Simulation summary

Task: estimate the GGA-PBEsol result for InBAs2 (No. 115).
Answer: G_Hill 43.03 GPa, Hill Young's modulus EH 110.0 GPa, elastic constant C11 140.2 GPa, elastic constant C12 38.36 GPa, elastic constant C13 58.91 GPa and elastic constant C33 155.0 GPa

Task: estimate the r²SCAN result for Cu2TaTi (No. 225).
Answer: ρ_calc 10.18 g cm⁻³, average nearest-neighbor distance 2.662 Å, lattice constant a 6.147 Å and mean distance between the copper site and the 8 closest atoms 2.662 Å

Task: estimate the GGA-PBE result for AuCu3-type In3Y (No. 221) (under an applied pressure of 8 GPa).
Answer: D(E) averaged from about 0.2 eV below to about 0.2 eV above EF 0.443 states/eV per atom

In the lab, ReO3 (Pm-3m) shows a plasma energy of 5.5 eV (by Drude analysis of optical data, on a bulk sample).
Task: estimate the r²SCAN result for cubic ReO3.
Answer: average band velocity magnitude at EF 8.933 10⁵ m/s, intraband plasma frequency ωp (isotropic average) 5.845 eV and orientationally averaged ρλ figure of merit 13.06 10⁻¹⁶ Ω m²

Task: estimate the r2SCAN+D3(BJ) result for half-Heusler LiZnAs (F-43m).
Answer: volume per atom 17 Å3/atom

Q: What does r²SCAN give for WVSi4 (No. 123)?
A: The volume per atom is 13 Å3/atom.

Task: estimate the PET-OMAD-S (machine-learned potential) result for Ru2PtNi (P-6m2).
Answer: lowest Γ-point phonon frequency excluding acoustic modes (imaginary reported as negative) 101.5 cm-1

Task: estimate the r²SCAN result for MoAg (Pmma) (remark: without LO-TO splitting).
Answer: highest-frequency Γ mode without LO–TO splitting 204 cm-1

Q: What does GGA-PBE give for Hf2CP (No. 166)?
A: The D(E) averaged from about 0.2 eV below to about 0.2 eV above EF is 0.289 states/eV per atom and the average band velocity magnitude at EF is 7.094 10⁵ m/s.

Task: estimate the PET-OMat-S (machine-learned potential) result for AgRhCu2 (No. 156).
Answer: lowest Γ-point phonon frequency excluding acoustic modes (imaginary reported as negative) 62.34 cm-1

Q: What does HSE06@PBE give for ZnTeO4 (No. 13)?
A: The calculated minimum direct energy gap is 2.998 eV.

Q: What does GGA-PBE give for γ-CuTi (No. 129)?
A: The D(E) averaged from about 0.2 eV below to about 0.2 eV above EF is 0.597 states/eV per atom and the average band velocity magnitude at EF is 3.807 10⁵ m/s.